Computed values

Task: estimate the r2SCAN+D3 result for half-Heusler HfPdSn.
Answer: formation enthalpy -0.78 eV atom⁻¹

As measured, ErPt2 (Fd-3m) has a formation enthalpy of -323.3 kJ/mol, or -1.117 eV/atom (powder, direct synthesis calorimetry).
Q: What does RPA give for C15 ErPt2 (at the r2SCAN geometry)?
A: The formation enthalpy is -1.14 eV atom⁻¹.

Task: estimate the r2SCAN+D3 result for CoB (Pnma).
Answer: formation enthalpy -0.32 eV atom⁻¹

Experiment gives RuSe2 (Pa-3) a formation enthalpy of -161.5 kJ/mol (pyrite type, 298 K).
Task: estimate the B3LYP result for pyrite-type ruthenium diselenide.
Answer: formation enthalpy -0.54 eV atom⁻¹

Task: estimate the LAK result for Pb2NbO2(SeO3)2Cl (P2_1).
Answer: formation enthalpy -1.67 eV atom⁻¹

Task: estimate the PBE result for CsInTe2 (C2/c).
Answer: formation enthalpy -0.75 eV atom⁻¹

In the lab, ZrO2 (P21/c) shows a formation enthalpy of -1101 kJ/mol (at 298.15 K).
Task: estimate the r2SCAN+D4 result for baddeleyite (zirconia).
Answer: formation enthalpy -3.80 eV atom⁻¹

Task: estimate the r2SCAN+D4 result for full-Heusler Ru2TiSi.
Answer: formation enthalpy -0.99 eV atom⁻¹